Simulation summary

Formula, Symmetry, Case, Method, Remark, Result, measured
cubic Mn₃Ge, Pm3̄n, +2% uniaxial deformation along [001], GGA-PBEsol, -, net magnetization 0.6 μB per atom, "unstrained Mn3Ge (D0_22, I4/mmm): saturation moment per atom = 0.23 μB (298 K, composition Mn3.4Ge)"
monoclinic Ge₃Si, C2/m, -, PET-OMat-S (machine-learned potential), without LO-TO splitting, highest Γ-point phonon frequency 437 cm-1, -
orthorhombic IrPtGeSi, Pmn2₁, -, GGA-PBE, -, calculated band gap 0.0 eV, -
trigonal Al₂Ni, P3̄m1, -, GGA-PBEsol, -, cell volume per atom 14 Å³ per atom, -
TiTaSiGe, Pmmm, -, DFT-LDA, -, average DOS within approximately ±0.2 eV of the Fermi level 0.477 states/eV per atom, -
trigonal NbMoSe₃S, P3m1, under biaxial strain of +1.5% in the (0001) plane, PBE+D3(BJ), -, density of states at the Fermi level 0.516 states/eV per atom; strain-induced change in total energy 6.168 meV/atom; ⟨σ∥⟩ (tension positive) 3.202 GPa, -
orthorhombic Ta₃NbC₄, Pmmm, -, GGA-PBEsol, doubtful, average DOS within approximately ±0.2 eV of the Fermi level 0.307 states/eV per atom, -
Al2CO, P-6m2, -, GGA-PBE, -, enthalpy of formation -1.2 eV per atom, -
trigonal CrBr₂, P3̄m1, under an applied pressure of 3 GPa, DFT-LDA, -, average DOS within approximately ±0.2 eV of the Fermi level 0.970 states/eV per atom; ⟨vF⟩ 2.019 10⁵ m/s; electron spin polarization in an energy window around EF 100 %; largest local magnetic moment (spin contribution) 3.998 μB, -
rhombohedral AuAg₅Cl₆, R3, -, GFN1-xTB (tight binding), -, hole conductivity effective mass (directional harmonic mean) 1.960 m_e; G_VRH 5.42 GPa; VRH Young's modulus 15.59 GPa; elastic stiffness coefficient c11 47.58 GPa; elastic stiffness coefficient c12 38.37 GPa, -
orthorhombic HfVW₂Si₄, Pmm2, -, r²SCAN, -, enthalpy of formation -0.1 eV per atom, -
rhombohedral InAl₄P₅, R3m, "uniaxially strained by +1% along [0001], zero transverse strain", GFN1-xTB (tight binding), -, strain-induced change in total energy 0.925 meV/atom; longitudinal stress in uniaxial tension (+) or compression (−) 1.310 GPa, -
trigonal HgTe, P3₂21, -, LDA (VWN), -, calculated minimum vertical band gap 0.554 eV, "HgTe (zincblende, F-43m): band gap = 0.0 eV (298 K, zero-gap, direct)"
tetragonal Ba₂TiRuO₆, P4/mmm, under biaxial strain of -3% in the (001) plane, GGA-PBEsol, -, lattice strain perpendicular to the (001) planes 2.198 %, -
CuIn3, I4/mmm, -, GGA-PBEsol, -, crystal density 8.145 g/cm3; average nearest-neighbour interatomic distance 3.083 Å; a-axis lattice constant 4.360 Å; lattice parameter c 8.752 Å; avg. NN distance at the Cu site (12 neighbors) 3.087 Å, -
rutile GeO₂, P4₂/mnm, +1.6% uniaxial deformation along [100], rigid-ion Morse (force field), without LO-TO splitting, highest Γ-point phonon frequency 963 cm-1, "unstrained GeO2 (rutile-type, P42/mnm): highest zone-centre phonon = 873 cm⁻¹ (300 K, micro-Raman spectroscopy)"
MoReSe₃S, -, "sheet, uniaxial strain of +1.2% parallel to the shortest primitive vector", GGA-PBEsol, -, in-plane transverse strain -0.234 %, -
WMoSe₄, -, "sheet, uniaxial strain of +2.4% parallel to the shortest primitive vector", GGA-PBEsol, -, ionisation energy 5.3 eV, -
monoclinic HfTiNi₂Si₄, Pm, -, MACE-MPA-0 (machine-learned potential), -, bulk modulus K 139 GPa, -
monoclinic Ga₂TiO₅, C2/c, -, optB88-vdW, -, calculated minimum vertical band gap 2.454 eV, -
orthorhombic ZrO₂, Pnma, -, GGA-PBE, without LO-TO splitting, highest Γ-point phonon frequency 924 cm-1, "ZrO2 (monoclinic, P21/c): highest zone-centre phonon = 757 cm⁻¹ (highest Raman-active mode, Raman spectroscopy)"
La2ScIn9, P-3m1, -, GGA-PBEsol, -, cell volume per atom 25 Å³ per atom, -
AlB2-type HoB₂, -, +2% biaxial (0001) strain at constant perpendicular cell length, WC, -, net magnetization 1.3 μB per atom, "HoB2 (P6/mmm): net moment = 3 μB/atom (in a field of 5 T, at 2 K, by magnetisation, on a single crystal)"
monoclinic In₄PAs₂Sb, Pm, -, MACE-MPA-0 (machine-learned potential), -, bulk modulus K 51 GPa, -
Pb4Mg4S7Se, Cm, "+1% biaxial strain in the (100) plane, other dimensions held", GGA-PBEsol, -, hole conductivity effective mass (directional harmonic mean) 0.401 m_e; strain-induced change in total energy 1.308 meV/atom; ⟨σ∥⟩ (tension positive) 0.823 GPa, -
klockmannite CuSe, P6₃/mmc, -, revPBE, -, average DOS within approximately ±0.4 eV of the Fermi level 0.335 states/eV per atom, -
tetragonal Rh₂NiAgAl₁₂, I4/mmm, under an applied pressure of 2 GPa, r²SCAN, -, average DOS within approximately ±0.4 eV of the Fermi level 0.321 states/eV per atom, -
hexagonal AlCu, P6̄m2, -1% uniaxial deformation along [11̄00], PET-MAD-S 1.6 (machine-learned potential), -, strain-induced change in total energy 0.597 meV/atom; longitudinal stress in uniaxial tension (+) or compression (−) -1.380 GPa, -
tetragonal LaCeB₈C₄, I4/mmm, -, DFT-LDA, -, average DOS within approximately ±0.4 eV of the Fermi level 0.433 states/eV per atom, -
rhombohedral VTaC₂, R3̄m, under biaxial strain of +1% in the (0001) plane, GGA-PBE, -, a-axis lattice constant 3.107 Å; lattice parameter c 14.78 Å; crystal density 10.32 g/cm3; average nearest-neighbour interatomic distance 2.160 Å; shortest Ta–neighbor distance in the first coordination shell 2.209 Å; d_max from Ta to its first coordination shell 2.209 Å, -
trigonal LaTiO₃, P3m1, -, GGA-PBE, -, enthalpy of formation -2.9 eV per atom, -
rhombohedral Ba₃CrMnO₆, R3̄c, -, PBE+U, -, net magnetization 0.6 μB per atom, -